Compound; Symmetry; Theory; Result; experiment
sodium lutetium sulfide (NaLuS2); R-3m; r2SCAN; "lattice constant a 3.890 Å; lattice constant c 19.793 Å"; a = 3.891 Å (X-ray diffraction)
D024 HfPd3; P63/mmc; vdW-DF3-opt2; "lattice constant a 5.617 Å; lattice constant c 9.217 Å"; a = 5.593, c = 9.193 Å (D0_24)
Na3MoO4Cl; P4/nmm; revPBE; "lattice constant a 7.739 Å; lattice constant c 5.512 Å"; a = 7.494, c = 5.341 Å (296 K, diffraction)
CsSc(SeO3)2; Pnma; r2SCAN0; "lattice constant a 17.555 Å; lattice constant b 5.597 Å; lattice constant c 7.010 Å"; a = 17.48, b = 5.604, c = 6.992 Å (298 K, diffraction, on the paper's own axes)
MgNb2O6; Pbcn; PBE; "lattice constant a 14.331 Å; lattice constant b 5.790 Å; lattice constant c 5.067 Å"; a = 14.188, b = 5.7, c = 5.033 Å (diffraction, on the paper's own axes)
barium mercury selenide (BaHgSe2); Pmc21; r2SCAN+D3; "lattice constant a 4.374 Å; lattice constant b 14.931 Å; lattice constant c 7.622 Å"; a = 4.358, b = 14.881, c = 7.59 Å (153 K, diffraction, on the paper's own axes)
CdCr2S4 thiospinel; -; LAK; lattice constant a 10.425 Å; a = 10.247 Å (cubic spinel, 300 K, X-ray diffraction)
Cu3SbSe3; Pnma; HSE06+D3; "lattice constant a 7.897 Å; lattice constant b 10.473 Å; lattice constant c 6.632 Å"; a = 7.987, b = 10.614, c = 6.837 Å (diffraction, on the paper's own axes)
spinel Sn3N4; Fd-3m; BLYP; lattice constant a 9.266 Å; a = 9.033 Å (powder X-ray diffraction)
rock-salt NaCl; Fm-3m; LAK; lattice constant a 5.553 Å; a = 5.64 Å
rutile NiF2; -; LAK; "lattice constant a 4.684 Å; lattice constant c 3.104 Å"; a = 4.651, c = 3.084 Å (tetragonal)
neodymium boride (NdB6); Pm-3m; r2SCAN-L; lattice constant a 4.128 Å; a = 4.126 Å (260 K, X-ray diffraction)
CdCl2; R-3m; HSEsol; "lattice constant a 3.825 Å; lattice constant c 18.950 Å"; a = 3.854 Å (CdCl2 type)
kotoite (Mg3(BO3)2); -; revPBE; "lattice constant a 4.572 Å; lattice constant b 5.518 Å; lattice constant c 8.581 Å"; a = 4.497, b = 5.398, c = 8.416 Å (diffraction, on the paper's own axes)
chalcopyrite-type ZnSnSb2; -; HSE06+D3; "lattice constant a 6.215 Å; lattice constant c 12.475 Å"; a = 6.273, c = 12.546 Å (chalcopyrite, 298 K)
Mn7SiO12; I41/acd; HSE06; "lattice constant a 9.437 Å; lattice constant c 18.657 Å"; a = 9.426, c = 18.696 Å (diffraction)
corundum-type Mg4Ta2O9; -; PBE0; "lattice constant a 5.156 Å; lattice constant c 14.028 Å"; a = 5.163, c = 14.035 Å (single crystal, single-crystal X-ray diffraction)
lanthanum selenide (La3Se4); I-43d; BLYP; lattice constant a 9.310 Å; a = 9.048 Å (diffraction)
α-Bi2O2(SeO3); Aem2; r2SCAN0; "lattice constant a 11.511 Å; lattice constant b 16.263 Å; lattice constant c 5.463 Å"; a = 11.425, b = 16.244, c = 5.487 Å (293 K, diffraction, on the paper's own axes)
Li2PbGeS4; I-42m; AM05; "lattice constant a 6.518 Å; lattice constant c 7.751 Å"; a = 6.522, c = 7.76 Å (tetragonal, 173 K)
TiOCl; Pmmn; PBE; "lattice constant a 3.256 Å; lattice constant b 4.023 Å; lattice constant c 8.614 Å"; a = 3.354 Å (295 K, powder X-ray Rietveld refinement, on the paper's own axes)
neodymium telluride (Nd3Te4); I-43d; LDA; lattice constant a 9.301 Å; a = 9.43 Å (Th3P4 type)
half-Heusler YNiSb; -; vdW-DF2; lattice constant a 6.539 Å; a = 6.312 Å (diffraction)
BaPd(IO3)4; P1; PBEsol; "lattice constant a 5.794 Å; lattice constant b 7.296 Å; lattice constant c 7.913 Å; cell angle α 105.23 degrees; cell angle β 93.67 degrees; cell angle γ 113.37 degrees"; -
Ba2ZnWO6; Fm-3m; revTPSS; lattice constant a 8.125 Å; a = 8.116 Å
Ru-In compound RuIn3; P42/mnm; revTPSS; "lattice constant a 6.984 Å; lattice constant c 7.193 Å"; a = 6.995, c = 7.236 Å (powder X-ray diffraction)
phenakite-type Li2MoO4; -; HSE06+D3; "lattice constant a 14.139 Å; lattice constant c 9.450 Å"; a = 14.33, c = 9.584 Å
Rh2Si; Pnma; PBEsol; "lattice constant a 5.355 Å; lattice constant b 3.924 Å; lattice constant c 7.401 Å"; a = 5.41, b = 3.93, c = 7.38 Å (X-ray diffraction, on the paper's own axes)
rock-salt BaSe; Fm-3m; RPBE; lattice constant a 6.748 Å; a = 6.6 Å (cubic, 298 K)
CaMg2; P63/mmc; optB88-vdW; "lattice constant a 6.205 Å; lattice constant c 9.977 Å"; a = 6.23, c = 10.12 Å (C14)
zinc-blende GaAs; -; PBEsol; lattice constant a 5.658 Å; a = 5.65 Å (300 K)
Tb4GaSbS9; Aea2; rev-vdW-DF2; "lattice constant a 13.501 Å; lattice constant b 13.797 Å; lattice constant c 14.024 Å"; a = 13.53, b = 13.85, c = 14.05 Å (293 K, diffraction, on the paper's own axes)